formula	symmetry	system	functional	remark	result	experimental value
CaMgTaN3	P21/m	(100) surface, 11.5 Å film	PBEsol	-	electron affinity (EA) 2.05 eV	-
Ba9Ga4 intermetallic	I4/m	(101) facet, 10.4-Å-thick slab	optB88-vdW	-	electronic density of states near the Fermi level (within about 0.2 eV) 1.003 states/eV per atom	-
Nb2Al3	C2/m	-	PET-OMat-S (machine-learned potential)	-	enthalpy of formation -0.29 eV/atom	-
ordered Hf0.75Zr0.25C	Pm-3m	neutral zirconium vacancy (V_Zr), 32-atom simulation cell, with respect to the elemental phases	r2SCAN	doubtful: the cell's symmetry or starting geometry may have kept it from a lower structure	ΔE_f 9.36 eV	-
VRh8 intermetallic	-	(100)-cut slab, approximately 8 Å thick, {110} in cubic notation, with iridium replacing the outermost rhodium	HSE06	-	electronic density of states near the Fermi level (within about 0.2 eV) 0.748 states/eV per atom	-
Hf2Cu2Ga	P4/mbm	neutral Cu interstitial, 30-atom cell, from the pure elements	r²SCAN+SOC	doubtful: it includes the strain energy of another functional's geometry	ΔE_f 0.81 eV	-
Mg9Si5	P63/m	Mn substituting for Si (site 3 of 3), 1 in 10	LDA	-	electronic density of states near the Fermi level (within about 0.4 eV) 0.367 states/eV per atom; degree of spin polarisation around E_F -36.03 %; total magnetization of the cell 3.763 μ_B; largest local magnetic moment (spin contribution) 3.406 μ_B	-
Ba4TeI4 (010)	C2/m	7.3-Å-thick slab	HSEsol	doubtful: it includes the strain energy of another functional's geometry	γ_surf 0.37 J/m2	-
PdNiAuIn2 intermetallic	P3m1	(11-20) facet, 4.3-Å-thick slab	r²SCAN+rVV10	-	electron work function 4.50 eV	-
U2Pt2In intermetallic	P4/mbm	-	OFR2	not the ground state; doubtful: it includes the strain energy of another functional's geometry	enthalpy of formation -0.56 eV/atom	-
Ti5C4O	Immm	-	LDA	-	electronic density of states near the Fermi level (within about 0.2 eV) 0.270 states/eV per atom	-
indium gallium aluminum nitride (In3Ga4AlN8)	R3m	-	r2SCAN	-	unit-cell parameter a 3.294 Å; lattice parameter c 65.28 Å	-
B11 TiAg	P4/nmm	tungsten atom occupying a silver lattice site (W_Ag), 1 in every 16 substituted	LDA	-	electronic density of states near the Fermi level (within about 0.4 eV) 0.671 states/eV per atom	-
ZrPdAg intermetallic	P63/mmc	-	HSE06	-	electronic density of states near the Fermi level (within about 0.2 eV) 0.584 states/eV per atom	-
NpAl3 intermetallic	Pm-3m	-	PBEsol	not the ground state	electronic density of states near the Fermi level (within about 0.4 eV) 1.667 states/eV per atom; degree of spin polarisation around E_F 66.94 %; largest local magnetic moment (spin contribution) 3.314 μ_B	ordered moment 1.3 μB (for Np, roughly, at a low temperature, by neutron diffraction and Mössbauer spectroscopy, on a polycrystal)
Pb3GeSi4C4Sn4	C2	-	SevenNet-0 (machine-learned potential)	doubtful: it relaxed to a cell whose proportions differ from the given one's by over 8%	maximum phonon frequency at Γ (simulation cell) 795.8 cm⁻¹	-